Simulation summary

Ga4TeSe3 (P3m1), at 1 GPa | PBE+D3(BJ) | calculated band gap 0.45 eV
gamma-magnesium orthosilicate | HSE06+D3(BJ) | calculated band gap 6.81 eV [experiment: Mg2SiO4 (forsterite, Pnma): band gap 7.8 eV]
BST50 (BaSrTi2O6) (Pm, #6) | HSE06 | calculated band gap 3.60 eV [experiment: Ba0.5Sr0.5TiO3 (alloy, Pm-3m): optical gap 3.96 eV (film)]
Cd3SSe3Zn (Pm, #6), +1.6% biaxial strain in the (001) plane | PBE0@PBE | calculated band gap 2.10 eV
Hf2S6Ti (P-3m1, #164) | rev-vdW-DF2 | calculated band gap 0.34 eV
MnO3Ru (R3c, #161), +2% biaxial strain in the (0001) plane | RPBE (remark: doubtful) | calculated band gap 0.00 eV
KSb2 (C2/m, #12) | r2SCAN | calculated band gap 0.00 eV
F6K2MnNa (I4/mmm, #139), -2.4% biaxial strain in the (001) plane | PBE | calculated band gap 0.76 eV
AlGa3N4 (P3m1, #156), +1% biaxial strain in the (10-10) plane, other dimensions held | HSE06@PBE | calculated band gap 3.43 eV [experiment: Al0.25Ga0.75N (alloy, amorphous): optical gap 4.1 eV (film, from transmission cutoff near 300 nm, UV-visible transmission)]
SSe3W2 (P3m1, #156) | PBE+D3(BJ) | calculated band gap 0.64 eV
hafnium diselenide (HfSe2), atomically thin sheet, on the lattice of HfS2 | PBEsol | calculated band gap 0.17 eV
GeN8Si5 (Pm, #6), +0.75% biaxial strain in the (001) plane | GFN1-xTB (tight binding) | calculated band gap 3.84 eV
Co2Mg (P6_3/mmc, #194), spins alternating (11-20) planes | PBE | calculated band gap 0.00 eV
Bi2ClO4Y (P4/mmm, #123) | PBEsol | calculated band gap 1.31 eV [experiment: band gap 2.5 eV (powder, diffuse reflectance)]
Ba2SnTiO6 (P4/mmm), started as Pmm2 | HSE06 | calculated band gap 3.74 eV
O4SiSn (I-4m2, #119) | HSE06@PBE | calculated band gap 3.83 eV
O6Se2Sn (Pa-3, #205), -0.75% uniaxial strain along [001] | r2SCAN | calculated band gap 3.68 eV
α-lithium aluminate | HSE06@PBE | calculated band gap 8.01 eV
InN3Sc2 (Immm, #71), -2.4% biaxial strain in the (001) plane | mBJ | calculated band gap 1.96 eV
arsenic trisulfide (As2S3), atomically thin sheet, +2% uniaxial strain in its plane, at right angles to a shortest lattice vector, other dimensions held | PBEsol+D3 | calculated band gap 1.86 eV
AlAs3Ba3 (Cmce, #64), +0.75% shear strain between [010] and [001] | HSE06@PBE | calculated band gap 1.28 eV
AsPRu (Pmn2_1, #31), -0.75% uniaxial strain along [001] | GW (G₀W₀@PBE) | calculated band gap 0.85 eV [experiment: unstrained AsPRu (phase not stated): optical gap 0.8 eV (298 K, approximate, sintered powder, diffuse reflectance)]
HgMgTe3Zn (Imm2, #44) | PBEsol | calculated band gap 0.67 eV
HfSSe (P3m1, #156) | r2SCAN+rVV10 | calculated band gap 0.91 eV